{"formula": "AgInC4N4", "sg": "P-43m", "case": "at p = 3 GPa", "xc": "r2SCAN", "computed direct band gap [eV]": 4.411}
{"formula": "Cs2KCuF6", "sg": "Fm-3m", "xc": "r2SCAN+rVV10", "atomic volume [Å^3/atom]": 17}
{"formula": "HgAl4As4Se", "sg": "R3m", "xc": "optB88-vdW", "computed VBM–CBM gap [eV]": 1.0}
{"formula": "calcium yttrium scandium telluride Ca4YScTe6", "sg": "C2/m", "xc": "WC", "remark": "doubtful: it includes the strain energy of another functional's geometry", "formation energy [eV atom⁻¹]": -1.5}
{"formula": "TiNb2CN2", "sg": "Amm2", "xc": "AM05", "atomic volume [Å^3/atom]": 11}
{"formula": "calcium copper silicide CaCu2Si", "sg": "P6_3/mmc", "xc": "PET-MAD-S 1.6 (machine-learned potential)", "atomic volume [Å^3/atom]": 18}
{"formula": "intermetallic WPt3Cu2", "sg": "P4/mmm", "xc": "r2SCAN+SOC", "atomic volume [Å^3/atom]": 14}
{"formula": "rock-salt PbTe", "sg": "Fm-3m", "case": "+2.4% uniaxial strain along [111]", "experimental value": "unstrained PbTe (Fm-3m): electronic permittivity = 32.8 (low temperature), refractive index = 5.5 (infrared, over 3.5-40 um)", "xc": "r2SCAN", "remark": "doubtful", "mean electronic dielectric constant ε∞": 22.49, "directionally averaged long-wavelength refractive index": 4.742}
{"formula": "copper indium aluminum oxide Cu2InAlO4", "sg": "C2/m", "xc": "r2SCAN", "remark": "without LO-TO splitting", "ω_max(Γ) [cm^-1]": 722}
{"formula": "Pb3SO4I2", "sg": "Amm2", "xc": "HSE06", "formation energy [eV atom⁻¹]": -0.9}
{"formula": "lead silicide Pb2Si", "sg": "Imma", "xc": "PBEsol", "remark": "without LO-TO splitting", "ω_max(Γ) [cm^-1]": 486}
{"formula": "Cd4S2SeTe", "sg": "Amm2", "xc": "PBEsol", "formation energy [eV atom⁻¹]": -0.5}
{"formula": "ScHf3C2S2", "sg": "P3m1", "xc": "rev-vdW-DF2", "density of states within about 0.2 eV of the Fermi energy [states/eV per atom]": 0.327}
{"formula": "Mg3Mn2HgS6", "sg": "P3m1", "xc": "PBEsol+SOC", "remark": "not the ground state", "maximum site-projected spin moment [μ_B]": 4.331, "largest magnitude of the atomic orbital moment μL [μ_B]": 0.002}
{"formula": "ordered Sc0.5Al0.5N", "sg": "R3m", "case": "+2% (0001) biaxial strain", "xc": "BEEF-vdW", "lowest optical phonon frequency at Γ (imaginary shown as negative) [cm^-1]": 180.2}
{"formula": "SrCa2MgO4", "sg": "Cmmm", "xc": "RPA@r2SCAN", "remark": "doubtful: the cell and its end members may not have kept one structure", "ΔE_mix vs. Cmmm Ca3MgO4 and Cmmm Sr3MgO4 [meV per atom]": -4.500}
{"formula": "Al2Ga2S5Se", "sg": "C2", "xc": "PBEsol", "lowest optical phonon frequency at Γ (imaginary shown as negative) [cm^-1]": 89.54, "mean electronic dielectric constant ε∞": 9.562, "directionally averaged long-wavelength refractive index": 3.092}
{"formula": "intermetallic Ti3Sn", "sg": "Pm-3n", "xc": "PBEsol", "formation energy [eV atom⁻¹]": -0.4}
{"formula": "scandium gallium oxide Sc3GaO", "sg": "Pm-3m", "xc": "PET-OMat-S (machine-learned potential)", "lowest optical phonon frequency at Γ (imaginary shown as negative) [cm^-1]": 134.1}
{"formula": "ordered Rb1.5K0.5Se", "sg": "P-4m2", "xc": "WC", "atomic volume [Å^3/atom]": 41}
{"formula": "lanthanum palladium copper germanide La2PdCuGe2", "sg": "P-6m2", "case": "at p = 6 GPa", "xc": "LDA", "density of states within about 0.2 eV of the Fermi energy [states/eV per atom]": 0.693}
{"formula": "intermetallic Ti2VSn", "sg": "P4/mmm", "xc": "PBEsol", "bulk modulus B0 [GPa]": 135}
{"formula": "intermetallic RhPt2Zn", "sg": "Cmmm", "case": "-1.5% (001) biaxial strain", "xc": "PBEsol", "computed VBM–CBM gap [eV]": 0.0}
{"formula": "intermetallic Ti3RhMnCo", "sg": "I4/mmm", "xc": "PBEsol", "density of states within about 0.4 eV of the Fermi energy [states/eV per atom]": 0.758, "electron spin polarization in an energy window around EF [%]": 15.49, "G_VRH [GPa]": 76.62, "isotropic Young's modulus in the Voigt–Reuss–Hill (VRH) scheme [GPa]": 204.0, "highest zone-center phonon frequency of the computed cell [cm^-1]": 323.2, "maximum site-projected spin moment [μ_B]": 0.610}
{"formula": "ZrNbCN", "sg": "P4/mmm", "xc": "LDA", "atomic volume [Å^3/atom]": 11}
{"formula": "cubic antiperovskite Mn3AgN", "xc": "PBEsol+DMFT", "remark": "not the ground state", "largest screened d-shell local moment in the paramagnetic phase [μ_B]": 3.511, "maximum instantaneous local moment of a d shell [μ_B]": 3.678}
{"formula": "ordered Hg0.25Zn0.75Te", "sg": "Cm", "xc": "r2SCAN+D3(BJ)", "atomic volume [Å^3/atom]": 30}
{"formula": "K2SnSe3", "sg": "P-1", "xc": "PET-OMAD-S (machine-learned potential)", "atomic volume [Å^3/atom]": 33}
{"formula": "intermetallic SrZn2In", "sg": "F-43m", "case": "in the unit cell of SrMg2In", "xc": "r2SCAN", "lowest optical phonon frequency at Γ (imaginary shown as negative) [cm^-1]": 18.18}
{"formula": "fluorine", "sg": "Cmce", "xc": "r2SCAN+D3(BJ)", "computed VBM–CBM gap [eV]": 3.9}
{"formula": "alpha-boron suboxide", "case": "at p = 4 GPa", "experimental value": "B6O (R-3m) at ambient pressure: volume = 7.34 Å³/atom (diffraction)", "xc": "optPBE-vdW", "atomic volume [Å^3/atom]": 7}
{"formula": "ilmenite-type calcium stannate", "case": "under uniaxial strain of -1% in the [11-20] direction", "xc": "HSE06", "lowest optical phonon frequency at Γ (imaginary shown as negative) [cm^-1]": 158.5}